Calculated properties

| Crystal | Space group | Case | experimental value | Theory | Remark | Result |
|---|---|---|---|---|---|---|
| Cs2AgAuCl2Br4 | I4/mmm | - | - | DD-r²SCANH | - | theoretical widest band gap in the vicinity of the Fermi level 1.693 eV; theoretical gap between the highest occupied and lowest unoccupied levels 1.485 eV |
| Ag3PS4 | Pmn21 | Co_P defect, 1 out of 4 | undoped Ag3PS4 (Pmn21): band gap = 2.43 eV (powder, diffuse reflectance) | HSE06 | doubtful | theoretical widest band gap in the vicinity of the Fermi level 1.004 eV |
| GaAlAs2 | P3m1 | Cd_Ga defect (site 1 of 3), 1 out of 12 | - | r²SCAN | doubtful: the moment doesn't fit the electron count, so bands are partly filled on this k-mesh | theoretical widest band gap in the vicinity of the Fermi level 1.043 eV; theoretical gap between the highest occupied and lowest unoccupied levels 0.000 eV |
| spinel ZnGa2O4 | Fd-3m | C substituting for Zn, 1 in 4 | - | HSE06 | - | theoretical widest band gap in the vicinity of the Fermi level 2.425 eV; theoretical gap between the highest occupied and lowest unoccupied levels 1.577 eV |
| beta-PbO2 | P42/mnm | H_O defect, 1 out of 16 | undoped PbO2 (β, P42/mnm): optical gap = 1.7 eV | r²SCAN | - | theoretical widest band gap in the vicinity of the Fermi level 0.254 eV; theoretical gap between the highest occupied and lowest unoccupied levels 0.000 eV |
| Y2GeMoO8 | I-4 | In_Ge defect, 1 out of 4 | - | DD-RSH-CAM | - | theoretical widest band gap in the vicinity of the Fermi level 3.368 eV; theoretical gap between the highest occupied and lowest unoccupied levels 0.000 eV; net magnetic moment of the simulation cell (spin only) 1 μ_B; largest atomic spin magnetic moment 0.182 μ_B |
| RuSi4P4 | P1 | Pb_P defect (site 2 of 4), 1 out of 16 | undoped RuSi4P4 (P1): optical gap = 1.9 eV (at an unstated temperature, by diffuse reflectance) | r²SCAN | - | theoretical widest band gap in the vicinity of the Fermi level 0.867 eV; theoretical gap between the highest occupied and lowest unoccupied levels 0.093 eV |
| Cd2SSe | P-1 | - | - | HSE06 | - | theoretical widest band gap in the vicinity of the Fermi level 0.650 eV; theoretical gap between the highest occupied and lowest unoccupied levels 0.650 eV |
| Ag2In2GeO6 | C2/m | F_O defect (4-fold site), 1 out of 18 | - | HSE06 | - | theoretical widest band gap in the vicinity of the Fermi level 1.539 eV; theoretical gap between the highest occupied and lowest unoccupied levels 0.000 eV |
| GaS | Pnnm | - | GaS (phase not stated): band gap = 2.53 eV (single crystal, 298 K, indirect) | SCAN | - | theoretical widest band gap in the vicinity of the Fermi level 2.083 eV; theoretical gap between the highest occupied and lowest unoccupied levels 2.083 eV |
| Hf2TiS2Se4 | - | As_S defect in a sheet, 1 out of 6 | - | HSE06 | - | theoretical widest band gap in the vicinity of the Fermi level 0.631 eV; theoretical gap between the highest occupied and lowest unoccupied levels 0.000 eV |
| GeS2 | P42/nmc | - | GeS2 (phase not stated): band gap = 3.4 eV | rev-vdW-DF2 | - | theoretical widest band gap in the vicinity of the Fermi level 0.951 eV; theoretical gap between the highest occupied and lowest unoccupied levels 0.951 eV |